hexagonal MoFeP(11-21) surface (P-62m); RPBE; adsorption energy of NH by RPBE: -0.70 eV; adsorption energy of NH2 by RPBE: -0.49 eV; adsorption energy of NH less that of NH2 by RPBE: -0.21 eV
Cd2SnS4 (I-4), (001) surface; HSE06, as a correction to r²SCAN+rVV10; ionisation energy by HSE06 at the most stable face: 6.46 eV; electron affinity by HSE06: 4.00 eV
rhombohedral WBSe3 (R3m); HSEsol; formation energy: -0.5 eV per atom
chalcopyrite AgGaTe2; HSE06; calculated band gap: 1.2 eV; vs observed: band gap = 1.15 eV
trigonal Cu2Ge3Te2I4 (P-3m1); HSE06 with spin-orbit coupling; excess of the least direct gap over the band gap by HSE06 with spin-orbit coupling: 0.00 eV; narrowing of HSE06's band gap by spin-orbit coupling: 0.20 eV
O3-NiO2; r²SCAN+U; formation energy: -0.7 eV per atom
monoclinic TlBi2In3S9 (P2_1/m); r2SCAN; formation energy: -0.6 eV per atom
orthorhombic GeO2 (Pbca); r²SCAN+rVV10; electrons' distance to the next band at their edge: 2.67 eV; holes' least distance to the next band, among the states near their edge: 0.00 eV; hole mass in the lightest direction: 1.36 mₑ; hole mass in the heaviest direction: 7.31 mₑ; distance from the holes' edge to the other spin's: 0.00 eV; holes' distance to the next band at their edge: 0.03 eV
Ti2CuGa5 (P4/mmm); r2SCAN; volume: 15 Å³ per atom
hexagonal Ni9Cu3Ge4P2(10-11) surface (P-62m), non-spin-polarized; r2SCAN; work function: 4.7 eV
rhombohedral Co2TaAsO6 (R-3); r²SCAN+U+rVV10; density: 6.35 g/cm³; energy above competing phases: 25 meV/atom
rhombohedral Pa2CF(0001) surface (R-3m); r²SCAN+rVV10; surface energy: 0.9 J/m²
hexagonal Zr7Ni4Pd21 (P6_3/mmc); r2SCAN; density: 10.45 g/cm³; energy above competing phases: 56 meV/atom; cohesive energy: 5.20 eV/atom; states at Fermi level: 0.17 per eV per atom
Ba2AgIn3 (Cm); r2SCAN (remark: the magnetic order is undecided); largest atomic moment: 0.05 μB; magnetisation: 0.02 T; size of the spin polarisation at Fermi level: 15 %
triclinic Ni8OSe15 (P1); r2SCAN; magnetic moment: 0.0 μB per atom
orthorhombic CuI (Pnma); HSE06; calculated band gap: 2.6 eV; vs observed: CuI (γ, F-43m): band gap = 3.1 eV (direct)
hexagonal Fe2(TeO3)3 (P6_3/m); r2SCAN; overpotential of oxygen evolution: 0.75 V; free energy of the step from OH to O: 1.51 eV; free energy of adsorbed OH: 1.98 eV; distance from 1.6 eV of the free energy of the step from OH to O: 0.09 eV
orthorhombic AgAuSc2O4 (Pmmn); r2SCAN; bulk modulus: 142 GPa
1T-TiS2 (P-3m1), (0001) surface; r²SCAN+rVV10; ionization energy: 6.1 eV
monoclinic CuNiO2 (C2/m); r²SCAN+U; volume: 10 Å³ per atom
monoclinic Bi23MoAs7Te24Se (Cm); HSE06; calculated band gap: 0.0 eV
tetragonal Sr7CuSn8O24 (P4mm); r²SCANh (remark: the magnetic order is undecided); largest atomic moment: 0.68 μB; magnetisation: 0.02 T; lead of parallel spins over the best other order: 0.0 meV per magnetic atom
monoclinic Ba2AgO3 (C2/m); r²SCAN+rVV10 (remark: the magnetic order is undecided); largest atomic moment: 0.35 μB; magnetisation: 0.05 T; size of the spin polarisation at Fermi level: 28 %; lead of parallel spins over the best other order: -1.3 meV per magnetic atom
tetragonal CO2 (P4_2/mnm); r²SCAN+rVV10; magnetic moment: 0.0 μB per atom